First-principles data

At the PET-OMat-S (machine-learned potential) level, KCsH₂ (space group R-3m) shows a volume per atom of 28 Å³ per atom.
At the SevenNet-0 (machine-learned potential) level, MoFeCo2P2 (space group P-62m) (+3% uniaxial strain along [0001]) shows a volume per atom of 12 Å³ per atom.
According to MACE-MPA-0 (machine-learned potential), NiVTe4 (space group P21/m) (-2.4% uniaxial strain along [010]) has a volume per atom of 26 Å³ per atom.
At the r2SCAN level, IrSi₂ (space group Fm-3m) (+1.2% uniaxial strain along [001]) shows a volume per atom of 15 Å³ per atom.
According to r2SCAN, SnSi₇C₈ (space group P3m1) (+2.4% biaxial strain in the (0001) plane) has a volume per atom of 11 Å³ per atom.
According to rev-vdW-DF2, NbTaSeSTe₂ (space group P3m1) has a volume per atom of 24 Å³ per atom.
According to PBE, marcasite-type FeSe₂ (+1.5% uniaxial strain along [001]) (remark: doubtful) has a volume per atom of 17 Å³ per atom. Experiment gives unstrained FeSe2 (Pnnm) a volume of 16.58 Å³/atom (diffraction).
According to PET-OMAD-S (machine-learned potential), Cd3Be3S4Se2 (space group P3m1) has a volume per atom of 20 Å³ per atom.
According to PET-OMat-S (machine-learned potential), RhCoLi₂O₄ (space group C2/m) has a volume per atom of 9 Å³ per atom.
According to PBE+U, Mn2SeO5 (space group C2/m) has a volume per atom of 15 Å³ per atom.
According to MACE-MPA-0 (machine-learned potential), CeLaBr₆ (space group P-6) (+3% uniaxial strain along [0001]) has a volume per atom of 32 Å³ per atom.
According to PBEsol, MoHf3N4 (space group R-3m) (at 1.5 GPa) has a volume per atom of 11 Å³ per atom.
At the PBEsol level, Si6C5Ge (space group Cm) (+1.6% uniaxial strain along [001]) shows a volume per atom of 12 Å³ per atom.
According to PET-MAD-S 1.6 (machine-learned potential), NaInF4 (space group R-3m) has a volume per atom of 13 Å³ per atom.
According to MACE-MPA-0 (machine-learned potential), Ti₃Sr₂BaO₉ (space group Cmmm) has a volume per atom of 13 Å³ per atom.
According to PW91, Si₃Sn (space group Fm-3m) has a volume per atom of 18 Å³ per atom.